DFT results

Co₄Fe₃, (001) surface slab, about 10 Å thick ({100} on the underlying cubic axes), with Mn for the outermost Co by LDA => net magnetization 2.64 μB/atom
Ni₃Si (100) (I4/mmm, no. 139), 7.0 Å film by PBEsol => workfunction 4.86 eV
Mo₃Se₄TaTe₄ (Cm, no. 8), neutral tellurium-on-molybdenum antisite (TeMo) (site 3 of 3), 24-atom cell, from the pure elements by PBEsol (remark: doubtful: it includes the strain energy of another functional's geometry) => formation energy 3.12 eV
CoMo₂Rh (P4/mmm, no. 123), substitutional tungsten on the molybdenum site (WMo), 1 in 16 by vdW-DF3-opt2 => mean density of states in a window of roughly ±0.4 eV centred on E_F 0.743 states/eV per atom
CaPb₄S₅ (Immm, no. 71) by r2SCAN => mean atomic volume 26.1 Å3/atom
Y3Pt2Zn9 (C2/m), neutral Y vacancy (next to 2 Pt and 14 Zn), 28-atom cell by r2SCAN => mean outward displacement of first-shell atoms from the defect site -0.034 angstrom, largest atomic shift in the host crystal 0.203 angstrom
BaS₃ (Aea2, no. 41) by OFR2 => calculated E_g (direct) 1.287 eV [observed: BaS3 (P-421m): optical gap = 2.6 eV (give or take 0.1, at room temperature, from a Tauc plot of transmittance, on a polycrystalline film)]
TiCoP (Pnma), (001) surface, 13.5 Å film by HSE06 => calculated E_gap 0.00 eV
B₂GaV₅ (I4/mcm, no. 140), neutral vanadium-site vacancy (v_V) (14-fold site), 32-atom cell, from the pure elements by r2SCAN+SOC (remark: doubtful: it includes the strain energy of another functional's geometry) => formation energy 3.23 eV
O₆PdSr₂Te (C2/m, no. 12), substitutional selenium on the tellurium site (SeTe), 25% Se by SCAN0 => calculated largest spacing between adjacent energy levels near the Fermi level 3.966 eV, calculated ε(lowest unoccupied) − ε(highest occupied) 3.966 eV
AuCoF₆ (P1̄, no. 2), free-standing 2D crystal, 3 layers by rMS-RPBEl => IP 8.13 eV
geikielite (MgO₃Ti) (R3̄, no. 148), substitutional chromium on the titanium site (CrTi), 1 in 8 by r2SCAN => total magnetic moment per cell 2 μB, largest on-site spin moment 1.731 μB
RhRu (101̄1) (P3̄m1, no. 164), 9.0 Å film by vdW-DF2 (remark: doubtful: it includes the strain energy of another functional's geometry) => surface energy per unit area 2.17 J/m²
HfIrMnRh (F4̄3m, no. 216) by PBEsol (remark: without LO-TO splitting) => highest-frequency Γ mode without LO–TO splitting 207 1/cm
Cr2WMoC4 (Pmm2), Ni substituting for Cr (site 2 of 2), 1 in 8 by HSE06 => mean density of states in a window of roughly ±0.4 eV centred on E_F 0.219 states/eV per atom
InTa₃ (Pm3̄n, no. 223), substitutional cadmium on the indium site (CdIn), 1 in 8 by r2SCAN+SOC => mean density of states in a window of roughly ±0.4 eV centred on E_F 1.175 states/eV per atom
OZr₂ (112̄0) (P3̄m1, no. 164), 6.5 Å film by r2SCAN => workfunction 2.91 eV
MgZn2N2 (P-3m1) by r2SCAN => lattice constant a 3.309 angstrom, unit-cell edge length c 5.727 angstrom, mass density 5.597 g/cc, nearest-neighbor distance averaged over all atoms 2.082 angstrom, separation of the closest pair of atoms 2.019 angstrom
AgGeNiSr (100) (P4/nmm, no. 129), 5.9 Å film by vdW-DF3-opt2 => mean density of states in a window of roughly ±0.2 eV centred on E_F 0.375 states/eV per atom
ordered In₀.₇₅Ga₀.₂₅Sb (Fmm2, no. 42) by M08-HX => calculated E_gap 2.82 eV
O₄VZn₂ (100) (C2/m, no. 12), 5.1 Å film by PBEsol => nearest-neighbor distance averaged over all atoms 1.883 angstrom, z_max − z_min of the slab's atomic positions 2.991 angstrom, separation of the closest pair of atoms 1.881 angstrom
Rh2Ni3 (Immm), (001) surface, 6.4 Å film by SOGGA => mean density of states in a window of roughly ±0.2 eV centred on E_F 1.996 states/eV per atom, spin polarisation near the Fermi level -39.76 %, largest on-site spin moment 0.764 μB
N₂OZr₂ (100) (I4/mmm, no. 139), 6.0 Å film by PBEsol => surface energy per unit area 1.15 J/m²
Co₂Rh₇ (101̄0) (P3̄1m, no. 162), 7.9 Å film by r2SCAN+rVV10 (remark: not the ground state) => surface energy per unit area 2.73 J/m²
InGaAlAs3 (C2), Bi substituting for As (next to 1 Al, 1 Ga and 2 In), 1 in 18 by HSE06 => ΔE_sub 1.27 eV
Mg5Zn4Al4 (I4/m), (101) surface, 11.3 Å film by SOGGA => calculated E_gap 0.00 eV
Al₃Mo₅ (I4/mcm, no. 140) by PBEsol => calculated E_gap 0.00 eV
TiMoSe2Te2 (C2/m) by r2SCAN+D3(BJ) => mean atomic volume 23.7 Å3/atom
orthorhombic CaGeO₃ perovskite, substitutional palladium on the calcium site (PdCa), 1 in 8 by DSH => calculated largest spacing between adjacent energy levels near the Fermi level 5.003 eV, calculated ε(lowest unoccupied) − ε(highest occupied) 5.003 eV, total magnetic moment per cell 2 μB, largest on-site spin moment 1.508 μB
AgBi₂SbTe₄ (I4/mmm, no. 139) by HISS => mean density of states in a window of roughly ±0.4 eV centred on E_F 0.371 states/eV per atom
O₃Sn₂ (C2/m, no. 12), free-standing 2D crystal, 1 layer by HISS => IP 6.18 eV
O₄PtSn (010) (Cmmm, no. 65), 6.6 Å film by HSE06 => calculated E_gap 0.98 eV